compound & space group & case & theory & remark & result & lab value \\
\hline
tetragonal Nb2 Rh3 Zn1 & P4/mmm, #123 & neutral V$_{Zn}$, 24-atom simulation cell & HSE & - & mean density of states in a window of roughly ±0.4 eV centred on E$_F$ 0.670 states/eV per atom & - \\
tetragonal Ga4 Ir2 Rh1 & I4/mmm, #139 & Ru$_{Rh}$, 1 out of 4 & GGA-PBEsol & - & energy of substitution 0.5 eV & - \\
hexagonal ordered TaAs$_{0.4}$P$_{0.6}$ & P$\bar{6}$m2, #187 & Si$_{As}$, 1 out of 6 & r²SCAN & - & lattice parameter a 3.344 angstrom; c lattice constant 16.89 angstrom; average bond length at the dopant site (6 nearest neighbors) 2.597 angstrom; volumetric strain based on volume per atom -0.186 % & - \\
pyrochlore Y$_2$V$_2$O$_7$ & - & - & r²SCAN & - & lattice parameter a 9.996 angstrom & a = 10.014 Å (X-ray diffraction) \\
monoclinic As1 Bi3 Se2 & C2/c, #15 & - & HISS & - & calculated band gap E$_g$ 0.0 eV & - \\
SrTiPt2Al & I-4m2 & Hg substituting for Al, 1 in 5 & OFR2 & doubtful: it includes the strain energy of another functional's geometry & energy of substitution 1.3 eV & - \\
hexagonal C1 N4 Nb3 Ti2 & P$\bar{6}$m2, #187 & neutral V$_{C}$, 40-atom simulation cell & rev-vdW-DF2 & - & mean density of states in a window of roughly ±0.4 eV centred on E$_F$ 0.451 states/eV per atom & - \\
orthorhombic Ni1 Sc3 Zn2(010) surface & Cmmm, #65 & d$_{slab}$ = 13.7 Å & WC & doubtful & mean density of states in a window of roughly ±0.2 eV centred on E$_F$ 0.805 states/eV per atom & - \\
tetragonal Ag1 Hf1(001) surface & P4/nmm, #129 & d$_{slab}$ = 19.6 Å & r²SCAN+SOC & - & surface energy σ 2.9 J m⁻² & - \\
orthorhombic Nb2 Ni1 Si2 & Immm, #71 & neutral Ni$_{Nb}$, 35-atom simulation cell & HSE & - & mean density of states in a window of roughly ±0.4 eV centred on E$_F$ 0.277 states/eV per atom & - \\
rhombohedral O12 Re1 Sc6(11$\bar{2}$0) surface & R$\bar{3}$, #148 & d$_{slab}$ = 9.2 Å & HISS & - & largest on-site spin moment 0.490 μ_B & - \\
tetragonal Al2 La1 Ni1 Rh1(100) surface & P4/nmm, #129 & d$_{slab}$ = 4.3 Å & r²SCAN+rVV10 & - & surface energy σ 1.4 J m⁻² & - \\